DFT results

ordered Sn0.1Ge0.9 [I-4m2, #119] by MS2 → D(E) averaged from about 0.4 eV below to about 0.4 eV above EF 0.037 states/eV per atom
Mg4Rh2AuCu [R-3m, #166], neutral Rh-on-Cu antisite, supercell of 32 atoms by PBEsol → D(E) averaged from about 0.4 eV below to about 0.4 eV above EF 0.334 states/eV per atom
Ti6CuGa2 [P-62m] by LDA → D(E) averaged from about 0.4 eV below to about 0.4 eV above EF 1.203 states/eV per atom
ZrPtSe2Te2 [P-3m1, #164], Bi-for-Pt substitution, substituted fraction x = 1/4 by r2SCAN → D(E) averaged from about 0.4 eV below to about 0.4 eV above EF 0.315 states/eV per atom
Sc3CuZnCd2Si2 [Amm2, #38] by PBEsol → D(E) averaged from about 0.4 eV below to about 0.4 eV above EF 0.366 states/eV per atom, energy of mixing ΔE_mix (reference states: Sc3CuZn3Si2 and Sc3CuCd3Si2, both in space group P-62m) 3.859 meV per atom
Zr3AlN [Cmcm] by MS-PBEl → D(E) averaged from about 0.4 eV below to about 0.4 eV above EF 0.579 states/eV per atom
RuRhAl2 [Fm-3m, #225], neutral Al-on-Rh antisite, supercell of 32 atoms by optB88-vdW (remark: doubtful) → D(E) averaged from about 0.4 eV below to about 0.4 eV above EF 0.241 states/eV per atom
La2Ru2CGe2 [C2/m, #12], P-for-C substitution, substituted fraction x = 1/4 by r2SCAN → D(E) averaged from about 0.4 eV below to about 0.4 eV above EF 0.489 states/eV per atom
ZrNbRu2 [Fm-3m, #225], neutral Zr vacancy, supercell of 32 atoms by PBEsol → D(E) averaged from about 0.4 eV below to about 0.4 eV above EF 0.712 states/eV per atom
ScSb [P63/mmc, #194], neutral interstitial Sb, supercell of 32 atoms by OFR2 → D(E) averaged from about 0.4 eV below to about 0.4 eV above EF 0.295 states/eV per atom
SrNiCu2 [R3m, #160], neutral Ni vacancy, supercell of 32 atoms by HSE06 → D(E) averaged from about 0.4 eV below to about 0.4 eV above EF 0.352 states/eV per atom
CaPdAu [C2/m, #12] by r2SCAN → D(E) averaged from about 0.4 eV below to about 0.4 eV above EF 0.338 states/eV per atom
SrZnGe [P-6m2, #187] by r2SCAN → D(E) averaged from about 0.4 eV below to about 0.4 eV above EF 0.301 states/eV per atom, GH 37.67 GPa, Young's modulus (Voigt–Reuss–Hill average) 90.81 GPa, elastic stiffness coefficient c11 125.6 GPa, elastic stiffness coefficient c12 34.71 GPa, elastic stiffness coefficient c13 15.30 GPa
NbMoCo5Al [Amm2] by HSE06 → D(E) averaged from about 0.4 eV below to about 0.4 eV above EF 0.493 states/eV per atom
MnAl [Pm-3m, #221], Be-for-Mn substitution, Be doping level: 12.5% by vdW-DF-cx → D(E) averaged from about 0.4 eV below to about 0.4 eV above EF 0.912 states/eV per atom, spin polarization ratio near the Fermi energy -63.93 %, total magnetization of the cell 12.33 μB, maximum site-projected spin moment 2.250 μB
Mn4SnSb3 [P-6m2, #187] by r2SCAN → D(E) averaged from about 0.4 eV below to about 0.4 eV above EF 0.406 states/eV per atom, spin polarization ratio near the Fermi energy 10.53 %, maximum site-projected spin moment 3.944 μB
Zr4GaC2 [Cmcm], Hf substituting for Zr (4-fold site), 1 in 24 by MS-PBEl → D(E) averaged from about 0.4 eV below to about 0.4 eV above EF 0.488 states/eV per atom
ScCoNiGe2 [I-4m2], neutral C interstitial, 25-atom cell by r2SCAN → D(E) averaged from about 0.4 eV below to about 0.4 eV above EF 0.408 states/eV per atom, spin polarization ratio near the Fermi energy -6.14 %, total magnetization of the cell 7.131 μB, maximum site-projected spin moment 1.196 μB
MnP-type PdSi, As-for-Pd substitution, substituted fraction x = 1/16 by BEEF-vdW → D(E) averaged from about 0.4 eV below to about 0.4 eV above EF 0.322 states/eV per atom
BaCuSn [P63/mmc] by r2SCAN → D(E) averaged from about 0.4 eV below to about 0.4 eV above EF 0.672 states/eV per atom
YFe6Ga6 [Immm, #71] by HSE06 → D(E) averaged from about 0.4 eV below to about 0.4 eV above EF 0.335 states/eV per atom, spin polarization ratio near the Fermi energy -15.26 %, maximum site-projected spin moment 2.879 μB; vs experiment: YFe6Ga6 (alloy, I4/mmm): ordered moment = 1.68 μB (for Fe, 15 K, neutron powder diffraction)
Y2Sc6O [Fm-3m, #225], B-for-O substitution, substituted fraction x = 1/4 by r2SCAN → D(E) averaged from about 0.4 eV below to about 0.4 eV above EF 1.441 states/eV per atom
ordered Hf0.5Zr0.5NbN2 [C2/m, #12], F-for-N substitution (next to 2 Hf, 3 Nb and 1 Zr), F doping level: 4.17% by r2SCAN+D3(BJ)+SOC → D(E) averaged from about 0.4 eV below to about 0.4 eV above EF 0.276 states/eV per atom
BaRh2Zn [R3m, #160], neutral Zn vacancy, supercell of 32 atoms by BEEF-vdW → D(E) averaged from about 0.4 eV below to about 0.4 eV above EF 0.945 states/eV per atom